Computed values

* defect chalcopyrite CdGa2S4 in I-4, #82: PET-OMat-S (machine-learned potential) ΔE_f -0.69 eV per atom
* hexagonal LaSbTe4 in P-6m2, #187: DFT-LDA (remark: doubtful: it includes the strain energy of another functional's geometry) ΔE_f -0.42 eV per atom
* hexagonal LiCu5 in P6/mmm, #191: DFT (PBEsol) ΔE_f 0.07 eV per atom
* Y3Pd4 in R-3: DFT (PBEsol) ΔE_f -0.90 eV per atom [measured: formation enthalpy = -650 kJ/mol (give or take 0.038, by direct-synthesis calorimetry)]
* MnP-type VS: DFT (PBE) ΔE_f -0.90 eV per atom [measured: VS (B8, P63/mmc): formation enthalpy = -188 kJ/mol (298 K)]
* orthorhombic ordered WS0.5Se1.5 in Pmm2, #25: r2SCAN+D3(BJ) ΔE_f -0.70 eV per atom
* CsLiTaNbO6 in R3m: DFT (PBE) (remark: doubtful: it includes the strain energy of another functional's geometry) ΔE_f -2.42 eV per atom
* cinnabar-type CdTe in P3221: DFT (PBE) ΔE_f -0.35 eV per atom [measured: CdTe (F-43m): formation enthalpy = -92.5 kJ/mol (single crystal, 298 K)]
* monoclinic CaGa2As2 in P21/c, #14: WC (remark: doubtful: it includes the strain energy of another functional's geometry) ΔE_f -0.59 eV per atom
* PdPtGeSi in Pmn21: r2SCAN meta-GGA (remark: doubtful: it includes the strain energy of another functional's geometry) ΔE_f -0.54 eV per atom
* orthorhombic Hf2TiVSi4 in Pmm2, #25: DFT (PBE) ΔE_f -0.39 eV per atom
* monoclinic Li2PdO2 in C2/m, #12: DFT-LDA (remark: doubtful: it includes the strain energy of another functional's geometry) ΔE_f -1.48 eV per atom
* WC-type HfN: DFT (PBEsol) ΔE_f -1.48 eV per atom [measured: HfN (cubic, Fm-3m): formation enthalpy = -369 kJ/mol, or -1.912 eV/atom (298 K)]
* Cd2Mg3S3Se2 in R3m: PET-OMAD-S (machine-learned potential) ΔE_f -1.03 eV per atom
* In4Se3S in P3m1: MACE-MPA-0+D3(BJ) (machine-learned potential) ΔE_f -0.53 eV per atom
* Ta2NbCN2 in Amm2: PET-OMat-S (machine-learned potential) ΔE_f -0.89 eV per atom
* tetragonal Fe2CoNi in P4/mmm, #123: DFT-LDA ΔE_f 0.09 eV per atom
* InGa5P6 in Cm: r2SCAN meta-GGA ΔE_f -0.49 eV per atom
* CuGaC in F-43m: BLYP ΔE_f 0.81 eV per atom
* tetragonal TiNb2N3 in I4/mmm, #139: DFT (PBEsol) ΔE_f -1.46 eV per atom
* CuPt-ordered In0.5Ga0.5P in R3m, #160: DFT (PBE) ΔE_f -0.29 eV per atom
* tetragonal ordered CdS0.5Te0.25Se0.25 in P4mm, #99: PET-OMAD-S (machine-learned potential) (remark: doubtful: it includes the strain energy of another functional's geometry) ΔE_f -0.39 eV per atom
* trigonal HfMoN2 in P-3m1, #164: r2SCAN meta-GGA ΔE_f -1.01 eV per atom
* bromellite (BeO): rSCAN (remark: doubtful: it includes the strain energy of another functional's geometry) ΔE_f -2.96 eV per atom [measured: formation enthalpy = -609.4 kJ/mol (bromellite, 298.15 K)]